Calculated properties

Calculations on MgZr₂Pt₉ (P4/mmm, no. 123) (+2% biaxial strain in the (110) plane) with r2SCAN yield a volume per atom of 16.3 Å³/atom.

With PBEsol, we obtain for MgVRh₂ (Fm3̄m, no. 225) a volume per atom of 13.8 Å³/atom.

Calculations on LiCd₂InTe₄ (I4̄2m, no. 121) with PBEsol+D3(BJ) yield a volume per atom of 31.6 Å³/atom.

With PBEsol, we obtain for LaCaPS (R3̄m, no. 166) a volume per atom of 26.3 Å³/atom.

Calculations on CaZr₂Pt₃ (P4/mmm, no. 123) with PBEsol yield a volume per atom of 19.6 Å³/atom.

With PET-OMat-S (machine-learned potential), we obtain for Ca2GeP2 (Cmc21) a volume per atom of 22.8 Å³/atom.

With PBEsol, we obtain for Bi₂TeO₆ (Aea2, no. 41) (-0.75% biaxial strain in the (001) plane) a volume per atom of 13.4 Å³/atom.

Calculations on BaS (Pm3̄m, no. 221) (at 3 GPa) with MACE-MPA-0 (machine-learned potential) yield a volume per atom of 27.2 Å³/atom. As measured, BaS (Fm-3m) at ambient pressure has a volume of 32.58 Å³/atom (diffraction).

Calculations on Pd5Co2SiGe3 (P3m1) with MACE-MPA-0 (machine-learned potential) yield a volume per atom of 15.1 Å³/atom.

Calculations on ScGaAl₂N₄ (Cmmm, no. 65) (at 6 GPa) with PET-MAD-S 1.6 (machine-learned potential) yield a volume per atom of 9.1 Å³/atom.

Calculations on W2B (I4/mcm) with r2SCAN+SOC yield a volume per atom of 12.3 Å³/atom. Experiment gives it a volume of 12.26 Å³/atom (diffraction).

Calculations on Zr₄MoGa₃ (I4/mcm, no. 140) (at 16 GPa) with PBEsol yield a volume per atom of 16.5 Å³/atom.

With optB86b-vdW, we obtain for SnSe (R3̄m, no. 166) a volume per atom of 28.7 Å³/atom. When SnSe (Fm-3m) is measured, the volume is 27.27 Å³/atom (diffraction).

With PBEsol, we obtain for Co₂Al₃ (I4/mmm, no. 139) (at 4.5 GPa) a volume per atom of 11.8 Å³/atom.

Calculations on CsAs4N3O6 (P6/mmm) with r2SCAN yield a volume per atom of 17.6 Å³/atom.

Calculations on RhNi₄Al₅ (P3m1, no. 156) (at 2 GPa) with HSE06 yield a volume per atom of 12.8 Å³/atom.

With PBEsol, we obtain for PrMnSi (P4/nmm, no. 129) a volume per atom of 18.0 Å³/atom.

Calculations on C₁₆H₄Cl₄N₄ (P1̄, no. 2) with rVV10 yield a volume per atom of 12.4 Å³/atom. As measured, it has a volume of 12.89 Å³/atom (296 K, diffraction).

Calculations on Nb5Fe4Au (P4/mmm) with r2SCAN (remark: doubtful) yield a volume per atom of 15.2 Å³/atom.

With PBEsol, we obtain for FeTi2Si2 (C2/m) (-2% biaxial strain in the (001) plane) a volume per atom of 13.3 Å³/atom.

Calculations on Cd₃STe₂ (Imm2, no. 44) with WC yield a volume per atom of 30.3 Å³/atom.

Calculations on Zr₆MnSn₂ (P6̄2m, no. 189) (at 2 GPa) with PET-OMat-S (machine-learned potential) yield a volume per atom of 21.2 Å³/atom.

With PBEsol, we obtain for cubic perovskite CsPbF₃ a volume per atom of 22.2 Å³/atom. Measurements on it find a volume of 22.12 Å³/atom (diffraction).

With PBEsol, we obtain for IrCu₂Al₄ (Cmmm, no. 65) (at 3 GPa) a volume per atom of 14.0 Å³/atom.